Q: What does r2SCAN meta-GGA give for full-Heusler LuPd₂Sn?
A: The electron-phonon coupling constant λ is 0.854 and the electrons' mean free path at 300 K is 4.209 nm.
In experiments on it, the electron–phonon coupling constant is 0.58 (polycrystal, by McMillan's formula, inverted McMillan formula from Tc and the Debye temperature).